DFT results

WVRe2Te8 (Imm2) by rev-vdW-DF2 -> volume 25 Å³/atom
Pb<sub>3</sub>Te<sub>5</sub>Zn<sub>2</sub> (R-3m) by r2SCAN -> volume 30 Å³/atom
MoNi<sub>3</sub> (P6<sub>3</sub>/mmc) by r2SCAN -> volume 12 Å³/atom; vs observed: MoNi3 (Pmmn): volume 11.90 Å³/atom (diffraction)
carbon dioxide (P4<sub>2</sub>/mnm) by PET-MAD-S 1.6+D3(BJ) (machine-learned potential) -> volume 14 Å³/atom; vs observed: CO2 (Pa-3): volume 14.82 Å³/atom (150 K, diffraction)
MnFe5CoNi (Immm), +1.5% biaxial strain in the (001) plane by MEAM (force field) -> volume 12 Å³/atom
TiMoCo6 (P-6m2), -1% biaxial strain in the (0001) plane by EAM (force field) -> volume 12 Å³/atom
GePt<sub>4</sub>Si<sub>2</sub>SnZr<sub>4</sub> (Pm), under uniaxial strain of +2.4% in the [001] direction by r2SCAN -> volume 20 Å³/atom
Fe<sub>2</sub>La<sub>2</sub>O<sub>3</sub>S<sub>2</sub> (I4/mmm), under uniaxial strain of +2.4% in the [110] direction by PET-OMat-S (machine-learned potential) -> volume 17 Å³/atom
Se<sub>3</sub>SnTeV (Cm) by rev-vdW-DF2 -> volume 25 Å³/atom
anti-CdI2-type dititanium monoxide (P-3m1) by PBEsol -> volume 12 Å³/atom
Sr2LaNbO6 (C2/m) by HSE06 -> volume 15 Å³/atom
LiNbRuGe (F-43m) by LDA -> volume 14 Å³/atom
In2Al5As6Sb (R3m) by r2SCAN -> volume 25 Å³/atom
Mo4InAlC2 (P-6m2) by SOGGA -> volume 14 Å³/atom
Co<sub>2</sub>MnNi<sub>9</sub> (I4/mmm), I4/mmm-ordered, unlike-pair fraction 67% by MACE-MPA-0 (machine-learned potential) -> volume 11 Å³/atom
Ti2NbNi3Cu3Al3 (Imm2), at 15 GPa by HSE06 -> volume 12 Å³/atom